Simulation summary

When Ba3V4O13 (C2/c) is measured, the volume is 16.68 Å³/atom (diffraction). Ba3V4O13 (C2/c) was studied in r2SCAN, where its cell volume per atom equals 16.9 Å³/atom. Within HSE06, orthorhombic Ge₂SiO₆ (Ibam) is found to have a theoretical min. direct gap of 5.94 eV and a theoretical E_g^SOC of 5.90 eV. Within r²SCAN+U, tetragonal FeLaSrO₄ (I4mm) is found to have an E_f of -2.92 eV atom⁻¹. Within r2SCAN, tetragonal InAuSe₂ (I4̄2m) is found to have a cell volume per atom of 28.9 Å³/atom.